Simulation summary

We ran r2SCAN on CaRh3Ga2 (P6/mmm, No. 191) and found that its volumetric mass density is 7.904 g/cm3, its mean distance to the closest neighbouring atom is 2.610 Å, its cell parameter a is 5.605 Å, its c-axis length is 3.770 Å and its mean Ca-site bond distance (CN = 20) is 3.374 Å.
When MoRh2Zn (I4/mmm, No. 139) is calculated with r2SCAN, the volumetric mass density is 10.88 g/cm3, the mean distance to the closest neighbouring atom is 2.680 Å, the cell parameter a is 3.908 Å, the c-axis length is 7.335 Å and the mean Mo-site bond distance (CN = 12) is 2.708 Å.
Measurements on SrCuP (P63/mmc) find a = 4.146, c = 8.376 Å (X-ray diffraction). When SrCuP (P63/mmc) is calculated with r2SCAN, the volumetric mass density is 4.872 g/cm3, the mean distance to the closest neighbouring atom is 2.641 Å, the cell parameter a is 4.104 Å, the c-axis length is 8.512 Å and the mean Sr-site bond distance (CN = 12) is 3.185 Å.
We ran r2SCAN on NbMo2Ru9 (P-3m1) and found that its volumetric mass density is 11.66 g/cm3, its mean distance to the closest neighbouring atom is 2.693 Å, its cell parameter a is 5.434 Å, its c-axis length is 6.655 Å, its average nearest-neighbor distance around Nb (CN = 12) is 2.733 Å and its average nearest-neighbor distance around Mo (CN = 12) is 2.709 Å.
When TiTe3 (P21/m, No. 11) is calculated with r2SCAN+D3(BJ), the volumetric mass density is 6.598 g/cm3, the mean distance to the closest neighbouring atom is 2.805 Å, the cell parameter a is 5.891 Å, the lattice parameter b is 3.742 Å, the c-axis length is 9.968 Å and the lattice parameter β (conventional cell) is 99.45 °.
When Pb2Zn2S3Se (P3m1, No. 156) is calculated with HSE06, the volumetric mass density is 5.404 g/cm3, the mean distance to the closest neighbouring atom is 2.504 Å, the cell parameter a is 4.005 Å, the c-axis length is 15.94 Å and the mean Pb-site bond distance (CN = 4) is 2.887 Å.
Experiment gives unstrained RhAl (Pm-3m) a density of 8.1 g/cm³ (X-ray). We ran r2SCAN on B2 RhAl (Pm-3m) (+1% uniaxial strain along [110]) and found that its volumetric mass density is 8.130 g/cm3, its mean distance to the closest neighbouring atom is 2.572 Å, its shortest Rh–neighbor distance in the first coordination shell is 2.572 Å, its distance from rhodium to the furthest atom in its first coordination sphere is 2.593 Å and its avg. transverse strain ε_T is -0.260 %.
We ran r2SCAN on LaPtAsF (P4/nmm) and found that its volumetric mass density is 9.834 g/cm3, its mean distance to the closest neighbouring atom is 2.601 Å, its cell parameter a is 4.070 Å, its c-axis length is 8.723 Å and its mean Pt-site bond distance (CN = 4) is 2.601 Å.
We ran r2SCAN on HfZr3C4 (I4/mmm, No. 139) and found that its volumetric mass density is 8.033 g/cm3, its mean distance to the closest neighbouring atom is 2.341 Å, its cell parameter a is 4.694 Å, its c-axis length is 9.386 Å and its mean C-site bond distance (CN = 2) is 2.343 Å.
When Mg2STe (P3m1, No. 156) is calculated with r2SCAN, the volumetric mass density is 3.102 g/cm3, the mean distance to the closest neighbouring atom is 2.556 Å, the cell parameter a is 4.275 Å, the c-axis length is 21.14 Å and the mean Mg-site bond distance (CN = 4) is 2.633 Å.
We ran r2SCAN on ScInN2 (P2/m, No. 10) and found that its volumetric mass density is 6.449 g/cm3, its mean distance to the closest neighbouring atom is 2.272 Å, its cell parameter a is 5.588 Å, its lattice parameter b is 3.257 Å, its c-axis length is 7.971 Å and its lattice parameter β (conventional cell) is 90.64 °.
Experiment gives KCuO2 (Cmcm) a = 4.37, b = 11.75, c = 5.42 Å (diffraction, on the paper's own axes). We ran r2SCAN on KCuO2 (Cmcm, No. 63) and found that its volumetric mass density is 3.238 g/cm3, its mean distance to the closest neighbouring atom is 2.029 Å, its cell parameter a is 4.418 Å, its lattice parameter b is 11.59 Å, its c-axis length is 5.393 Å and its mean K-site bond distance (CN = 6) is 2.749 Å.
When Ca3Sc4O9 (R-3, No. 148) is calculated with HSE06, the volumetric mass density is 3.560 g/cm3, the mean distance to the closest neighbouring atom is 2.119 Å, the cell parameter a is 5.537 Å, the c-axis length is 23.40 Å and the mean radius of the first coordination shell around the calcium site is 2.674 Å.
We ran r2SCAN on CdHgSTe (Pm, No. 6) and found that its volumetric mass density is 6.476 g/cm3, its mean distance to the closest neighbouring atom is 2.640 Å, its cell parameter a is 6.195 Å, its lattice parameter b is 4.426 Å, its c-axis length is 8.840 Å and its lattice parameter β (conventional cell) is 90.15 °.
When TaCuAl (Imma, No. 74) is calculated with r2SCAN, the volumetric mass density is 10.50 g/cm3, the mean distance to the closest neighbouring atom is 2.601 Å, the cell parameter a is 4.914 Å, the lattice parameter b is 5.047 Å, the c-axis length is 6.926 Å and the mean Ta-site bond distance (CN = 16) is 2.936 Å.
We ran r2SCAN on Pt2AgSn (Fm-3m, No. 225) and found that its volumetric mass density is 15.11 g/cm3, its mean distance to the closest neighbouring atom is 2.803 Å, its cell parameter a is 6.472 Å and its mean Pt-site bond distance (CN = 8) is 2.803 Å.
When Si2Se3S (C2) is calculated with r2SCAN, the volumetric mass density is 3.541 g/cm3, the mean distance to the closest neighbouring atom is 2.216 Å, the cell parameter a is 10.61 Å, the lattice parameter b is 5.860 Å, the c-axis length is 5.763 Å and the lattice parameter β (conventional cell) is 121.7 °.
In experiments on unstrained MgTi2O4 (spinel, Fd-3m), the density is 4.05 g/cm³ (pycnometry). We ran r2SCAN on spinel MgTi2O4 (+2% isotropic strain within the (110) plane) and found that its volumetric mass density is 3.970 g/cm3, its mean distance to the closest neighbouring atom is 1.994 Å, its shortest O–neighbor distance in the first coordination shell is 1.968 Å, its distance from oxygen to the furthest atom in its first coordination sphere is 2.066 Å and its lattice strain perpendicular to the (110) planes is -2.039 %.
When NaK3Br4 (Cmmm, No. 65) is calculated with r2SCAN, the volumetric mass density is 2.836 g/cm3, the mean distance to the closest neighbouring atom is 3.170 Å, the cell parameter a is 9.150 Å, the lattice parameter b is 12.91 Å, the c-axis length is 4.560 Å and the average nearest-neighbor distance around K (CN = 6) is 3.269 Å.
When ScAlN2 (C2/m, No. 12) is calculated with HSE06, the volumetric mass density is 3.612 g/cm3, the mean distance to the closest neighbouring atom is 1.965 Å, the cell parameter a is 10.53 Å, the lattice parameter b is 3.467 Å, the c-axis length is 6.161 Å and the lattice parameter β (conventional cell) is 125.2 °.
When Al3GaN2As2 (Cmm2) is calculated with PBEsol, the volumetric mass density is 4.317 g/cm3, the mean distance to the closest neighbouring atom is 2.085 Å, the cell parameter a is 6.960 Å, the lattice parameter b is 7.178 Å, the c-axis length is 5.060 Å and the mean radius of the first coordination shell around the aluminum site is 2.069 Å.
When TiRuNiZn (Pmmm, No. 47) is calculated with r2SCAN, the volumetric mass density is 8.716 g/cm3, the mean distance to the closest neighbouring atom is 2.532 Å, the cell parameter a is 3.199 Å, the lattice parameter b is 3.924 Å, the c-axis length is 4.143 Å and the mean Ti-site bond distance (CN = 14) is 2.743 Å.
We ran r2SCAN on MgHg2Be2ZnS6 (Cm, No. 8) and found that its volumetric mass density is 4.860 g/cm3, its mean distance to the closest neighbouring atom is 2.232 Å, its cell parameter a is 20.08 Å, its lattice parameter b is 3.767 Å, its c-axis length is 6.335 Å and its lattice parameter β (conventional cell) is 90.05 °.
We ran r2SCAN on Ag2MgGeSe2Te2 (C2) and found that its volumetric mass density is 5.232 g/cm3, its mean distance to the closest neighbouring atom is 2.540 Å, its cell parameter a is 13.79 Å, its lattice parameter b is 6.093 Å, its c-axis length is 6.065 Å and its lattice parameter β (conventional cell) is 115.3 °.
We ran r2SCAN on Mg3Zn4Te7 (R3m, No. 160) and found that its volumetric mass density is 4.741 g/cm3, its mean distance to the closest neighbouring atom is 2.689 Å, its cell parameter a is 4.416 Å, its c-axis length is 76.36 Å and its mean Te-site bond distance (CN = 4) is 2.713 Å.
When AuPdIn2 (Pm, No. 6) is calculated with r2SCAN, the volumetric mass density is 11.26 g/cm3, the mean distance to the closest neighbouring atom is 2.794 Å, the cell parameter a is 3.421 Å, the lattice parameter b is 4.334 Å, the c-axis length is 5.533 Å and the lattice parameter β (conventional cell) is 106.6 °.
When MgHfPt2 (Fm-3m, No. 225) is calculated with r2SCAN, the volumetric mass density is 14.55 g/cm3, the mean distance to the closest neighbouring atom is 2.801 Å, the cell parameter a is 6.469 Å and the mean Pt-site bond distance (CN = 8) is 2.801 Å.
When Na4Au2PBi (Amm2, No. 38) is calculated with HSE06, the volumetric mass density is 6.134 g/cm3, the mean distance to the closest neighbouring atom is 2.784 Å, the cell parameter a is 5.859 Å, the lattice parameter b is 9.114 Å, the c-axis length is 7.360 Å and the mean Bi-site bond distance (CN = 2) is 2.768 Å.
We ran rVV10 on ScHBrI (R3m, No. 160) and found that its volumetric mass density is 4.798 g/cm3, its mean distance to the closest neighbouring atom is 2.526 Å, its cell parameter a is 3.735 Å, its c-axis length is 21.73 Å and its mean Sc-site bond distance (CN = 3) is 2.157 Å.
We ran r2SCAN on Ag2CdGeS2Se2 (Fmm2, No. 42) and found that its volumetric mass density is 5.242 g/cm3, its mean distance to the closest neighbouring atom is 2.392 Å, its cell parameter a is 8.023 Å, its lattice parameter b is 8.248 Å, its c-axis length is 11.93 Å and its mean Cd-site bond distance (CN = 4) is 2.628 Å.
When Ga2Al2BSb5 (R3m, No. 160) is calculated with r2SCAN, the volumetric mass density is 5.000 g/cm3, the mean distance to the closest neighbouring atom is 2.545 Å, the cell parameter a is 4.235 Å, the c-axis length is 52.14 Å and the mean radius of the first coordination shell around the antimony site is 2.597 Å.
In experiments on LuSi2 (phase not stated), the density is 7.81 g/cm³ (X-ray density). When LuSi2 (I41/amd, No. 141) is calculated with PBEsol, the volumetric mass density is 7.158 g/cm3, the mean distance to the closest neighbouring atom is 2.527 Å, the cell parameter a is 3.787 Å, the c-axis length is 14.96 Å and the mean Lu-site bond distance (CN = 12) is 3.012 Å.